- rhombohedral CsBrF6 (caesium hexafluorobromate) (space group R-3m), ε_[0001] = -1.5%, uniaxial: HSE06 cell volume per atom 19.8 Å^3/atom; vs measured: unstrained CsBrF6 (R-3): volume 17.48 Å³/atom (diffraction)
- monoclinic intermetallic Sr2Au6Sn (space group C2/m): SOGGA11 (remark: doubtful: it relaxed to a cell whose proportions differ from the given one's by over 8%) cell volume per atom 23.5 Å^3/atom
- orthorhombic intermetallic V2Al5Fe (space group Cmmm), 5 GPa: PET-OMat-S (machine-learned potential) cell volume per atom 13.7 Å^3/atom
- rhombohedral SnSi5C6 (space group R3), ε_[0001] = -3%, uniaxial: PBEsol cell volume per atom 10.9 Å^3/atom
- monoclinic NbPtS2Se2 (space group Pm), 3 GPa: r2SCAN+D3(BJ) cell volume per atom 19.2 Å^3/atom
- orthorhombic intermetallic TiWCo5Pt (space group Pmm2): vdW-DF-cx cell volume per atom 11.8 Å^3/atom
- hexagonal intermetallic Ag3Sn (space group P63/mmc): PBEsol cell volume per atom 18.2 Å^3/atom; vs measured: Ag3Sn (Pmmn): volume 18.49 Å³/atom (diffraction)
- orthorhombic HgCl2 (mercury dichloride) (space group Pnma), +4.5% (100) biaxial strain: r2SCAN+D3(BJ) (remark: doubtful: two programs disagree under rev-vdW-DF2) cell volume per atom 28.4 Å^3/atom; vs measured: unstrained HgCl2 (Pnma): volume 27.37 Å³/atom (diffraction)